Simulation summary

Task: estimate the PET-OMat-S+D3(BJ) (machine-learned potential) result for 2H-aluminium phosphide (+1% [1-100] uniaxial strain).
Answer: cell volume per atom 20 Å^3/atom

Q: What does PBE+D3(BJ) give for rhombohedral SnSb2O4 (R-3m, #166)?
A: The cell volume per atom is 16 Å^3/atom.

Q: What does SevenNet-0 (machine-learned potential) give for tetragonal MnBe12 (I4/mmm, #139)?
A: The cell volume per atom is 8 Å^3/atom.

Q: What does r²SCAN+rVV10 give for rock-salt lead(II) telluride?
A: The cell volume per atom is 34 Å^3/atom.
In experiments on it, the volume is 33.60 Å³/atom (diffraction).

Task: estimate the PET-OMat-S (machine-learned potential) result for hexagonal AcN (actinium nitride) (P63mc, #186) (under biaxial strain of +0.75% in the (0001) plane).
Answer: cell volume per atom 25 Å^3/atom

Task: estimate the PBE result for monoclinic ZnCdSeTe (Pm, #6) (under biaxial strain of -1% in the (001) plane).
Answer: cell volume per atom 29 Å^3/atom

Task: estimate the MACE-MPA-0 (machine-learned potential) result for cubic ordered Ta3Ge0.5Si0.5 (Pm-3, #200) (under biaxial strain of +2% in the (001) plane).
Answer: cell volume per atom 17 Å^3/atom

Q: What does WC give for cubic perovskite lanthanum cobalt oxide (3 GPa)?
A: The cell volume per atom is 11 Å^3/atom.
In the lab, LaCoO3 (Pm-3m) at ambient pressure shows a volume of 11.15 Å³/atom (diffraction).